DFT results

compound  space group  system  functional  mean atomic volume [Å3/atom]  experiment
CoNi4Cu3  P2/m  -  GGA-PBEsol  10.7  -
tetragonal CoIr9Ru2  P4/mmm  ε_biax = +1% in the (100) plane  SevenNet-l3i5 (machine-learned potential)  14.3  -
monoclinic Ti2CN  C2/m  [100] axis strained uniaxially by -1.5%  r²SCAN  9.7  -
Cu4PbGeS4Se2  Cm  -  PET-MAD-S 1.6 (machine-learned potential)  20.7  -
cubic In3Na  Pm-3m  -  GGA-PBEsol  24.6  -
CuAgAl2Te4  P1  +1% biaxial strain in the (001) plane  GGA-PBEsol  28.9  -
cubic GaCo2Ti  Fm-3m  -  GAM  12.4  volume 12.47 Å³/atom (diffraction)
rhombohedral Co8Zr3Sc  R3m  -  GGA-PBEsol  13.0  -